The (11-20) surface of Sn2GeSeTe2 in P3m1 (4.3 Å film) was studied in HSEsol, where its calculated lowest direct bandgap equals 1.493 eV.
Within PBE+D3(BJ), the (11-20) surface of CaAl2PbSi in P3m1 (8.7 Å film) is found to have a calculated lowest direct bandgap of 0.383 eV.
α-quartz GeO2 in P3121 was studied in hybrid DFT (HSE06), where its calculated lowest direct bandgap equals 5.135 eV. In experiments on it, the band gap is 6.6 eV (hexagonal, quartz type).
A free-standing 2D crystal of Hf2 S3 Se3 Zr1 in Cm, No. 8 (2 layers) was studied in HSE06@PBE, where its calculated lowest direct bandgap equals 1.641 eV.
The (100) surface of Ge4Si in C2/m (5.7 Å film, hydrogen-capped) was studied in HSE06@PBE, where its calculated lowest direct bandgap equals 2.469 eV. Measurements on Si0.2Ge0.8 (hexagonal (lonsdaleite, 2H) random alloy, P63/mmc) find a band gap of 0.57 eV (nanostructure, 4 K, photoluminescence).
Within optB88-vdW, a free-standing 2D crystal of Hf1 S4 Zr1 in C2/m, No. 12 (3 layers) is found to have a calculated lowest direct bandgap of 1.050 eV.
A free-standing 2D crystal of Br1 Cl1 N2 Ti2 in Pmm2, No. 25 (2 layers) was studied in PBE+D3(BJ), where its calculated lowest direct bandgap equals 0.200 eV.
The (010) surface of SnSi2Ge3 in Imm2 (6.1 Å film, hydrogen-capped) was studied in PBE0@PBE, where its calculated lowest direct bandgap equals 2.427 eV.
4H-SnS2 in P63mc, No. 186 was studied in HSE06@PBE, where its calculated lowest direct bandgap equals 2.207 eV. When SnS2 (CdI2 type (C6), P-3m1) is measured, the smallest direct gap is 2.88 eV (direct transition, optical absorption).
Within PBE0@PBE, Cd1 Te2 Zn1 in R3m, No. 160 is found to have a calculated lowest direct bandgap of 2.031 eV.
Within HSE06@PBE, the (11-20) Cd2 Hg1 S2 Se1 surface in P3m1, No. 156 (6.4 Å film) is found to have a calculated lowest direct bandgap of 2.111 eV.
the (11-20) Ba1 Hf1 S3 surface in P3m1, No. 156 (8.9 Å film) was studied in PBE0@PBE, where its calculated lowest direct bandgap equals 3.568 eV.
Within revTPSS, the (100) As2 Ga1 In2 Sb1 surface in Imm2, No. 44 (8.6 Å film) is found to have a calculated lowest direct bandgap of 1.070 eV.
Within DFT-LDA, alpha-cristobalite SiO2 in P43212, No. 96 is found to have a calculated lowest direct bandgap of 5.505 eV. When SiO2 (P42/mnm) is measured, the optical gap is 8.75 eV (single crystal, 290 K, optical absorption threshold).
Within rev-vdW-DF2, Br1 In1 in Cmcm, No. 63 is found to have a calculated lowest direct bandgap of 1.272 eV. Experimentally, it has a smallest direct gap of 2.33 eV (2 K, polarised reflection).
the (110) Ga1 Li1 S2 surface in I-42d, No. 122 (8.0 Å film) was studied in HSE06@PBE, where its calculated lowest direct bandgap equals 3.846 eV. In the lab, bulk Ga1 Li1 S2 (orthorhombic Pna21) shows a band gap of 4.15 eV (single crystal, optical absorption).
The (010) facet of sinoite (Si2N2O) (5.5 Å film) was studied in hybrid DFT (HSE06), where its calculated lowest direct bandgap equals 4.134 eV.
Within HSE06@PBE, a film with its surfaces parallel to the (110) planes of In1 P1 (about 8 Å thick, with As for the outermost P) is found to have a calculated lowest direct bandgap of 1.644 eV.
Within LDA (VWN), the (010) surface of Sc4AlInN6 in Cmmm (6.7 Å film) is found to have a calculated lowest direct bandgap of 0.876 eV.
A film with its surfaces parallel to the (11-20) planes of Al1 B1 N2 (about 7 Å thick, with P for the outermost N) was studied in HSE06@PBE, where its calculated lowest direct bandgap equals 2.999 eV.
Within HSE06@PBE, Al1 B1 N1 P1 in R3m, No. 160 is found to have a calculated lowest direct bandgap of 2.517 eV.
Within PBE0@PBE, the (100) surface of Ga2Al3As5 in Imm2 (6.1 Å film) is found to have a calculated lowest direct bandgap of 1.831 eV.
Within GLLB-SC, the (11-20) surface of MgCdTe2 in P3m1 (9.1 Å film) is found to have a calculated lowest direct bandgap of 3.675 eV.
NaCl-type TlI was studied in hybrid DFT (HSE06), where its calculated lowest direct bandgap equals 2.873 eV. In the lab, TlI (Cmcm) shows a band gap of 2.79 eV.
Within DFT (PBEsol), the (11-20) Mg1 S2 surface in R-3m, No. 166 (9.8 Å film) is found to have a calculated lowest direct bandgap of 1.214 eV.
Within PBEsol+D3(BJ), the (11-20) surface of HgInAlO4 in R3m (8.4 Å film) is found to have a calculated lowest direct bandgap of 1.063 eV.
A free-standing 2D crystal of Bi1 Br4 I2 In1 in P1, No. 1 (2 layers) was studied in PBE0@PBE, where its calculated lowest direct bandgap equals 3.818 eV.
A free-standing 2D crystal of Mo1 Se3 Te1 W1 in Pmn21, No. 31 (1 layer) was studied in HSE06@PBE, where its calculated lowest direct bandgap equals 1.849 eV.
Within DFT-LDA, a free-standing 2D crystal of CdI2-type SnSe2 (2 layers) is found to have a calculated lowest direct bandgap of 0.854 eV. In experiments on bulk SnSe2 (CdI2 type (C6), P-3m1), the smallest direct gap is 1.62 eV (direct transition, optical absorption).
Within HSE06@PBE, a free-standing 2D crystal of S1 Se5 Sn3 in R3, No. 146 (2 layers) is found to have a calculated lowest direct bandgap of 1.525 eV. Experimentally, bulk S1 Se5 Sn3 (alloy, P-3m1) has an optical gap of 1.41 eV (300 K, piezoreflectance).
the (11-20) As1 Be1 Na1 surface in P63/mmc, No. 194 (9.6 Å film) was studied in DFT (PBE), where its calculated lowest direct bandgap equals 1.527 eV.
Within DFT-LDA, the (001) surface of YNbO4 in P2/c (7.9 Å film) is found to have a calculated lowest direct bandgap of 3.648 eV. Experimentally, bulk YNbO4 (C2/c) has a band gap of 4.1 eV.